When LiBO<sub>2</sub> (space group #92) is calculated with DD-r²SCANH, the computed band gap is 11.89 eV. When LiBO2 (P21/c) is measured, the optical gap is 7.56 eV (vacuum-UV transmission cutoff).